Calculated properties

## RuCo2NiSi8 [C2/m, no. 12], (010)-plane biaxial strain: +1%
DFT-PBE results
volume: 13.6 Å³/atom

## Si [Pm-3m, no. 221]
DFT (LDA) results
volume: 15.8 Å³/atom
experiment: Si (Fd-3m): volume 20.02 Å³/atom (298 K, diffraction)

## ZrCo4Al8 [I4/mmm, no. 139]
DFT-PBE results
volume: 13.9 Å³/atom

## RbLiCd2Cl6 [P4/mmm, no. 123], at p = 3 GPa
PW91 results
volume: 26.1 Å³/atom

## Ge-III, +1.5% uniaxial deformation along [110]
Tersoff (force field) results
volume: 21.9 Å³/atom
experiment: unstrained Ge (P43212): volume 20.45 Å³/atom (diffraction)

## rutile VO2 [P42/mnm], started as P21/c
SevenNet-l3i5 (machine-learned potential) results
remark: doubtful: it relaxed to a cell whose proportions differ from the given one's by over 8%
volume: 10.3 Å³/atom
experiment: volume 9.77 Å³/atom (diffraction)

## Sn4GeS3Te2 [Cm]
PET-MAD-S 1.6 (machine-learned potential) results
remark: doubtful: it relaxed to a cell whose proportions differ from the given one's by over 8%
volume: 27.7 Å³/atom

## Au2ZnGeS4 [I-42m, no. 121]
DFT-PBEsol results
volume: 20.9 Å³/atom

## Tl3AsSe2S [Cm], +1.5% biaxial strain in the (001) plane
PET-OMat-S (machine-learned potential) results
volume: 31.3 Å³/atom

## MgHgZn2Te4 [P-4m2]
PBE+D3(BJ) results
volume: 31.0 Å³/atom

## Rb6ClBr5 [C2/m, no. 12], (100)-plane biaxial strain: -1%
DFT-r2SCAN results
volume: 33.9 Å³/atom

## Zn2Cd4SeTe5 [Pmm2, no. 25]
Stillinger-Weber (force field) results
volume: 31.0 Å³/atom

## Ta2NbN3 [P3], -0.8% uniaxial strain along [11-20]
DFT-r2SCAN results
volume: 11.4 Å³/atom

## 1T-VCl2 [P-3m1, no. 164]
PBE+D3(BJ) results
remark: not the ground state
volume: 21.1 Å³/atom

## Sr3HfTi2O9 [P4/mmm], +0.8% biaxial strain in the (110) plane
DFT-PBEsol results
volume: 12.6 Å³/atom

## Ti3PtSi4 [Pm, no. 6], -1% uniaxial deformation along [001]
DFT-PBEsol results
volume: 14.4 Å³/atom